Computed values

Measurements on unstrained Ba2LaRuO6 (P-1) find an ordered moment of 1.96 μB (powder, for Ru, neutron diffraction). HSE gives Ba2LaRuO6 (R-3) (-1% uniaxial strain along [11-20]) (remark: not the ground state) a largest spin moment on one atom of 1.886 μB, an energy relative to the unstrained cell of -0.060 meV/atom and a uniaxial stress, positive in tension of -0.164 GPa.
LDA+U predicts that nickel(II) perrhenate (NiRe₂O₈) (No. 164) (+3% equibiaxial strain in (0001)) has a largest spin moment on one atom of 1.792 μB, an energy relative to the unstrained cell of 8.145 meV/atom and a mean in-plane stress, positive in tension of 2.883 GPa.